Calculated properties

At the DD-RSH-CAM level, kesterite-type Li2CuPS4 shows a calculated electronic band gap of 4.19 eV.
According to LDA, Al2 As2 In1 Sb1 (space group Immm, #71) has an average volume per atom of 21.1 Å^3/atom.
At the r²SCAN level, Al4 As7 Ga4 N1 (space group R3m, #160) shows a density ρ of 4.501 g/cm3, a nearest-neighbor distance averaged over all atoms of 2.350 Å, a lattice constant a of 3.931 Å, a cell parameter along the c axis of 76.53 Å and a mean distance d_avg of the 4 nearest atoms from the Ga site of 2.411 Å.
At the PBEsol level, C1 Si3 Ti4 (space group Pm-3m, #221) shows a N(E) within ~0.4 eV of EF of 0.322 states/eV per atom, a shear modulus (VRH average) of 49.08 GPa, a Hill Young's modulus EH of 131.9 GPa, a Γ-point frequency of the computational cell's topmost phonon branch of 472.9 cm^-1, a ν_VRH of 0.343 and a longitudinal wave speed cL in a polycrystal of 7.065 km/s.
At the LDA level, Ga1 P1 S1 Se3 (space group P1, #1) (at the lattice parameters of GaAsSSe3) shows a calculated electronic band gap of 1.22 eV.
According to MACE-MPA-0 (machine-learned potential), rock-salt CdS (space group Fm-3m, #225) (ε_[111] = -1%, uniaxial) has an average volume per atom of 20.8 Å^3/atom. In the lab, unstrained CdS (F-43m) shows a volume of 24.81 Å³/atom (diffraction).
At the HSEsol level, Al1 Nb1 (space group Cmcm, #63) shows a softest optical mode frequency at q = 0 (negative if unstable) of 123.4 cm^-1.
According to PET-OMat-S (machine-learned potential), C1 Zn3 (space group R-3m, #166) has a softest optical mode frequency at q = 0 (negative if unstable) of 33.33 cm^-1.
According to PBEsol, Ge1 O4 Ti1 (space group C2/m, #12) has a ΔEf of -2.40 eV atom⁻¹.
According to optPBE-vdW, Mg1 O3 Pd2 (space group Immm, #71) (remark: doubtful: it includes the strain energy of another functional's geometry) has a ΔEf of -1.07 eV atom⁻¹.
At the r2SCANh level, O2 Rb2 Zn1 (space group Ibam, #72) shows a calculated smallest valence-to-conduction band gap at the same k-point of 3.451 eV.
At the HSE03 level, ordered Hf0.5Ti0.5Nb4 (space group Cmmm, #65) (+3% isotropic strain within the (010) plane) shows a N(E) within ~0.2 eV of EF of 1.218 states/eV per atom and a mean biaxial stress (tension positive) of 3.845 GPa.
According to r²SCAN, B2 Fe2 In1 (space group Cmmm, #65) (remark: not the ground state) has a density ρ of 7.946 g/cm3, a nearest-neighbor distance averaged over all atoms of 2.057 Å, a lattice constant a of 2.952 Å, a b of 12.06 Å, a cell parameter along the c axis of 2.914 Å and a mean distance d_avg of the 2 nearest atoms from the In site of 2.555 Å.
According to r²SCAN, As2 Mo1 (space group C2/m, #12) (remark: without LO-TO splitting) has a top zone-centre optical mode of 302 cm^-1.
At the LDA level, Ca1 Cu2 Pb2 Sc1 (space group P-3m1, #164) shows an average volume per atom of 20.7 Å^3/atom.
At the SevenNet-l3i5 (machine-learned potential) level, SnGeSiO6 (space group P312) shows a ΔEf of -1.93 eV atom⁻¹.